monoclinic sodium metaborate (Cc); r²SCAN; heat of formation: -2.4 eV atom⁻¹ [expt.: NaBO2 (R-3c): formation enthalpy -2.531 eV/atom (298 K)]
trigonal SrLaAu2P2 (P-3m1); HSE (remark: doubtful: it includes the strain energy of another functional's geometry); heat of formation: -1.0 eV atom⁻¹
orthorhombic CsLi2Sb (Pmmn); DFT-LDA; heat of formation: -0.6 eV atom⁻¹
tetragonal VZrTa2Ge2 (I4mm); r²SCAN; heat of formation: -0.4 eV atom⁻¹
NaCaP (F-43m); GGA-PBEsol; heat of formation: -0.8 eV atom⁻¹
orthorhombic NbRu (Pmmn); optB88-vdW (remark: doubtful: it includes the strain energy of another functional's geometry); heat of formation: 0.1 eV atom⁻¹
orthorhombic titanium trisulfide (Cmcm); rVV10; heat of formation: -1.1 eV atom⁻¹
LuCr2Si2 (I4/mmm); HSE; heat of formation: -0.5 eV atom⁻¹
Sr2Sb5As (Cm); vdW-DF2; heat of formation: -0.5 eV atom⁻¹
trigonal Cs2LaLuS4 (P-3m1); DFT-LDA; heat of formation: -2.0 eV atom⁻¹
rhombohedral Cd2Zn5S4Se3 (R3m); DFT-LDA (remark: doubtful: it includes the strain energy of another functional's geometry); heat of formation: -0.7 eV atom⁻¹
monoclinic InGa4N4Sb (Cm); HSE (remark: doubtful: it includes the strain energy of another functional's geometry); heat of formation: -0.1 eV atom⁻¹
Ni3In (I4/mmm); PET-OMat-S (machine-learned potential); heat of formation: 0.0 eV atom⁻¹ [expt.: Ni3In (P63/mmc): formation enthalpy -47.1 kJ/mol (at 298 K)]
tetragonal Ti3Zn2Sn (P4/mmm); GGA-PBEsol; heat of formation: -0.2 eV atom⁻¹
orthorhombic MoRh2Cu (Pmmm); PET-OMat-S (machine-learned potential); heat of formation: -0.1 eV atom⁻¹
hexagonal TiCuGe (P-62m); GGA-PBEsol; heat of formation: -0.5 eV atom⁻¹
rhombohedral CdHg6Te7 (R3m); AM05 (remark: doubtful: it includes the strain energy of another functional's geometry); heat of formation: -0.2 eV atom⁻¹
tetragonal TiAl2Si (I4/mmm); RPA@r2SCAN (remark: doubtful: it includes the strain energy of another functional's geometry); heat of formation: -0.4 eV atom⁻¹
tetragonal TiTaAu (P4/nmm); DFT-LDA; heat of formation: -0.3 eV atom⁻¹
tetragonal LaRh2In2B (P4/mmm); SOGGA; heat of formation: -0.5 eV atom⁻¹
Cd2CuInS4 (I-42m); PET-MAD-S 1.6 (machine-learned potential); heat of formation: -0.7 eV atom⁻¹
hexagonal Zr3PtGa5 (P-62m); HSE (remark: doubtful: it includes the strain energy of another functional's geometry); heat of formation: -0.8 eV atom⁻¹
orthorhombic aluminum arsenate (Cmmm); DFT-LDA; heat of formation: -2.4 eV atom⁻¹ [expt.: AlAsO4 (P3121): formation enthalpy -1431.1 kJ/mol (298.15 K)]
orthorhombic ordered In0.25Al0.75P0.5Sb0.25As0.25 (Amm2); r2SCAN+SOC; heat of formation: -0.5 eV atom⁻¹
m-hafnium oxide; r²SCAN; heat of formation: -3.8 eV atom⁻¹ [expt.: formation enthalpy -1145 kJ/mol (298 K, Barin thermochemical tables)]
Ti2WNi (Fm-3m); DFT-LDA; heat of formation: -0.2 eV atom⁻¹
orthorhombic ordered InP0.25As0.25Sb0.5 (Amm2); r2SCAN+SOC; heat of formation: -0.3 eV atom⁻¹
monoclinic ordered GaP0.8Sb0.2 (Cm); r2SCAN+SOC (remark: doubtful: it includes the strain energy of another functional's geometry); heat of formation: -0.4 eV atom⁻¹
LiBa2CuO4 (P4/mmm); SevenNet-l3i5 (machine-learned potential); heat of formation: -1.8 eV atom⁻¹
hexagonal YCO3F (P-62m); DFT-LDA (remark: doubtful: it includes the strain energy of another functional's geometry); heat of formation: -3.0 eV atom⁻¹
tetragonal NaAlGeO4 (I-4); RPA@r2SCAN; heat of formation: -2.5 eV atom⁻¹
tetragonal CuZn2AlTe4 (I-42m); GGA-PBEsol; heat of formation: -0.3 eV atom⁻¹